DFT results

HSE06 hybrid DFT run on Rh₂Ta (Cmmm) (remark: without LO-TO splitting) finished: highest zone-center phonon frequency = 246 cm-1
DFT (PBEsol) run on Ga₃Cd (P4/mmm) finished: bulk modulus = 60 GPa
PET-OMat-S (machine-learned potential) run on CuZn₂Au₃Ni₆ (C2/m) finished: bulk modulus = 161 GPa
r2SCAN meta-GGA run on Ba₃AsCl₃ (Pm3̄m) finished: lowest optical phonon at the zone centre (negative if imaginary) = 46.52 cm⁻¹
DD-PBE0 run on NbAlO₄ (Cmmm), +1.5% uniaxial deformation along [100] finished: theoretical smallest direct gap = 3.236 eV
DFT (PBEsol) run on PbSrF₆ (P312) finished: theoretical smallest direct gap = 3.825 eV
PET-MAD-S 1.6 (machine-learned potential) run on HgBeSi₂P₄ (I4̄) (remark: without LO-TO splitting) finished: highest zone-center phonon frequency = 538 cm-1
HSE06 hybrid DFT run on YPd3Al2 (P6/mmm) finished: formation energy = -1.0 eV/atom
r2SCAN meta-GGA run on Co₄CuFeSc₂C₂ (I4/mmm) finished: shear modulus (Hill average) = 96.58 GPa, Young's modulus (Hill average) = 252.2 GPa, Poisson's ratio (Hill average) = 0.305, longitudinal speed of sound in a polycrystal = 6.989 km/s, transverse speed of sound in a polycrystal = 3.699 km/s, elastic Debye temperature = 552.9 K
DFT (PBEsol) run on Mg₂SrSb₂O₈ (R3̄) finished: hole mass (harmonic mean over directions) = 2.561 m_e, shear modulus (Hill average) = 28.39 GPa, Young's modulus (Hill average) = 73.96 GPa, elastic constant C11 = 146.8 GPa, elastic constant C12 = 70.50 GPa
HSE06 hybrid DFT run on WTa₂Si₆ (C222) finished: density of states within about 0.2 eV of the Fermi level = 0.187 states/eV per atom
DFT (PBEsol) run on ZnCu₅Se (P4/mmm) (remark: without LO-TO splitting) finished: highest zone-center phonon frequency = 226 cm-1
HSE06 hybrid DFT run on CdCN₂ (R3̄m), (112̄0)-plane biaxial strain: +0.8% finished: volume = 14 Å³/atom; vs lab value: unstrained CdCN2 (R-3m): volume = 13.10 Å³/atom (diffraction)
PET-OMat-S (machine-learned potential) run on Al₃TlInSb₅ (Imm2) (remark: without LO-TO splitting) finished: highest zone-center phonon frequency = 310 cm-1
OFR2 run on Pd₂CaSiAs (Fmm2) finished: density of states within about 0.4 eV of the Fermi level = 0.458 states/eV per atom
rVV10 run on Zr₄HfS₃Se₇ (P3m1), +1% uniaxial deformation along [112̄0] finished: theoretical band gap = 0.3 eV
HSE06 hybrid DFT run on Ga₂RhZn₃ (Immm) finished: volume = 16 Å³/atom
Hartree-Fock run on MoLiCs₂F₆ (Fm3̄m) finished: volume = 18 Å³/atom
vdW-DF2 run on Ru₂ZrHfSb₂ (P4̄m2) finished: volume = 23 Å³/atom
DFT (PBEsol) run on MoV₄Zr (F4̄3m) (remark: doubtful: the average over energy may be far from the value at the Fermi level itself, and can even change the other way) finished: density of states within about 0.2 eV of the Fermi level = 1.415 states/eV per atom
HSE06 hybrid DFT run on PbIn₂MgCl₆ (R3) finished: theoretical smallest direct gap = 4.247 eV, hole mass (harmonic mean over directions) = 2.715 m_e, shear modulus (Hill average) = 5.87 GPa, Young's modulus (Hill average) = 16.09 GPa, elastic constant C11 = 35.67 GPa, elastic constant C12 = 25.50 GPa
HSE06 hybrid DFT run on pyrochlore Ti₂Lu₂O₇ (Fd3̄m), (001)-plane biaxial strain: -0.5% finished: theoretical smallest direct gap = 4.338 eV
MACE-MPA-0 (machine-learned potential) run on FeVF₆ (R3̄), (0001)-plane biaxial strain: +2% finished: energy relative to the unstrained cell = 2.214 meV/atom, mean in-plane stress, positive in tension = 0.864 GPa
LDA+U run on FeNaO₆Br (P312), lattice parameters set to NaFeO₆I values finished: largest spin moment on one atom = 2.058 μB
r2SCAN meta-GGA run on K2Y2SeS3 (Cm) finished: static dielectric constant = 11
HSEsol run on ZnMnSe₂ (P4̄m2) (remark: not the ground state) finished: net magnetic moment = 1.2 μB/atom
DFT-LDA run on Bi₂Fe (I4/mcm) finished: net magnetic moment = 0.7 μB/atom
MS1 run on SnVZr (I4/mmm) finished: density of states within about 0.2 eV of the Fermi level = 0.588 states/eV per atom
r2SCAN meta-GGA run on Sc₄In₃YTe₄ (I4mm) (remark: doubtful: the cell and its end members may not have kept one structure) finished: energy of mixing from YScTe and InScTe in the P4/nmm structure = 76.77 meV/atom
HSEsol run on CdZnMg₃ (Imm2) finished: theoretical band gap = 0.0 eV
DFT-LDA run on Ir₂Zr₂Ca (I4/mmm), (001)-plane biaxial strain: +1.5% finished: density of states within about 0.2 eV of the Fermi level = 0.769 states/eV per atom
r2SCAN meta-GGA run on K₂TeI₆ (Fm3̄m) finished: formation energy = -1.0 eV/atom